Computed values

PBEsol gives Ga$_2$AlBP$_4$ [R3m] (-1.5% biaxial strain in the (11-20) plane) a volume of 17.7 Å³/atom. r2SCAN predicts that thallium cobalt trichloride [P6$_3$/mmc] (-2.4% biaxial strain in the (10-10) plane) (remark: doubtful: the cells may be in different spin or electronic states, so their differences needn't come from the stated change) has an energy relative to the unstrained cell of 2.796 meV/atom and a mean in-plane stress, positive in tension of -1.045 GPa. PBEsol predicts that SrPbSb2O4Cl2 [Amm2] has a shear modulus (Hill average) of 27.30 GPa, a Young's modulus (Hill average) of 70.25 GPa, a Poisson's ratio (Hill average) of 0.286, a longitudinal speed of sound in a polycrystal of 3.875 km/s and a transverse speed of sound in a polycrystal of 2.120 km/s. SG4 gives Ba$_3$SrCa$_2$F$_6$ [C2/m] an elastic Debye temperature of 242.4 K. optPBE-vdW gives YPt$_5$ [F-43m] a formation energy of -0.64 eV/atom. r2SCAN predicts that LaSc2In2N5 [Imm2] has a volume of 13.3 Å³/atom. r2SCAN predicts that Al2B2SbAs3 [Cm] has a calculated band gap of 0.00 eV. PBEsol predicts that PtPd [P-6m2] has an elastic Debye temperature of 256.4 K. optPBE-vdW predicts that InGa3P3Sb [P3m1] (+1.6% biaxial strain in the (11-20) plane) has a volume of 25.3 Å³/atom. r2SCAN+D3(BJ)-ATM gives Sr$_2$ScWS$_3$O$_3$ [Cm] a formation energy of -2.42 eV/atom. r2SCAN+rVV10 predicts that CoRh$_3$O$_8$ [R-3m] has a density of states within about 0.4 eV of the Fermi level of 0.704 states/eV per atom, a spin polarisation near the Fermi level of -26.49 % and a largest spin moment on one atom of 0.507 μB. M06-HF gives ε-indium monoselenide (-1% uniaxial strain along [0001]) a calculated smallest direct gap of 5.802 eV. Experiment gives unstrained InSe (P-6m2) a band gap of 1.31 eV (4 K, near-band-edge photoluminescence peak). r2SCAN predicts that Mg2HgZnTe4 [P-4m2] has a volume of 32.9 Å³/atom. PBEsol predicts that LaBiO4 [C2/c] has a lowest optical phonon at the zone centre (negative if imaginary) of 91.69 cm⁻¹. PBEsol predicts that Ba$_2$AlGa$_3$Te$_8$ [P-42m] has a hole mass (harmonic mean over directions) of 0.278 m_e, a highest zone-centre vibration of the computed cell of 320.8 cm⁻¹, an energy of mixing from BaAl2Te4 and BaGa2Te4 in the P4/nbm structure of 0.161 meV/atom, a shear modulus (Hill average) of 13.92 GPa, a Young's modulus (Hill average) of 35.15 GPa and a Poisson's ratio (Hill average) of 0.262. PBEsol+DMFT gives YRh2Zn3 [P6/mmm] a largest lasting moment of a d shell in the paramagnet of 0.044 μB, a largest instantaneous moment of a d shell of 1.065 μB and a mass enhancement of the quasiparticles of 1.055. MACE-MPA-0 (machine-learned potential) predicts that BaCd$_3$Se$_4$ [P6$_3$/mmc] (remark: without LO-TO splitting) has a highest zone-center phonon frequency of 162 cm-1. PET-MAD-S 1.6 (machine-learned potential) predicts that Al$_2$SnS [I-42d] has a shear modulus (Hill average) of 24.63 GPa, a Young's modulus (Hill average) of 63.24 GPa, an elastic constant C11 of 64.16 GPa, an elastic constant C12 of 37.29 GPa, an elastic constant C13 of 39.32 GPa and an elastic constant C33 of 82.02 GPa. LDA gives Cu2HgSiS4 [Pmn21] a formation energy of -0.64 eV/atom. r2SCAN gives LaRhGa$_5$ [P4/mmm] a formation energy of -0.59 eV/atom. MS2 predicts that ferroelectric LiNbO3 [R3c] has a formation energy of -2.74 eV/atom. Experimentally, it has a formation enthalpy of -1365.2 kJ/mol, or -2.8299 eV/atom (hexagonal, 298 K). LDA gives InAlBP$_3$ [Cm] (remark: doubtful: it includes the strain energy of another functional's geometry) a formation energy of -0.23 eV/atom. PBEsol predicts that LaMoN3 [Ama2] (remark: without LO-TO splitting) has a highest zone-center phonon frequency of 912 cm-1. WC predicts that PdSnS2 [R-3m] has a volume of 18.6 Å³/atom. PET-OMAD-S (machine-learned potential) predicts that ScCu$_4$Ga [F-43m] has a bulk modulus of 116 GPa. WC predicts that wurtzite GaP [P63mc] has a calculated band gap of 1.33 eV. Measurements on GaP (P63mc) find a band gap of 2.19 eV (nanostructure, film, 10 K, photoluminescence excitation). r2SCAN predicts that Ru$_2$CoAl$_4$ [R-3m] (+2% uniaxial strain along [11-20]) has a lowest optical phonon at the zone centre (negative if imaginary) of 98.42 cm⁻¹. GAM gives TaTiFe$_4$ [F-43m] (remark: doubtful) a density of states within about 0.2 eV of the Fermi level of 0.885 states/eV per atom, a spin polarisation near the Fermi level of 14.72 % and a largest spin moment on one atom of 2.392 μB. HSE06+D3(BJ) predicts that N$_2$S$_3$O [Cc] (at 8 GPa) (remark: without LO-TO splitting) has a highest zone-center phonon frequency of 1116 cm-1. LDA gives In$_2$Ga$_2$P$_3$Sb [R3m] (remark: doubtful: it includes the strain energy of another functional's geometry) a formation energy of -0.21 eV/atom. PET-OMat-S (machine-learned potential) predicts that SrMg$_3$Cu$_2$ [P6/mmm] has a formation energy of -0.08 eV/atom. SevenNet-0 (machine-learned potential) gives GeCO2Cl [C2/m] a formation energy of -1.11 eV/atom.